| formula | symmetry | method | volume per atom [Å3/atom] | expt. |
|---|---|---|---|---|
| Ag2O | Pnma | BEEF-vdW | 15.5 | Ag2O (Pn-3m): volume = 17.98 Å³/atom (diffraction) |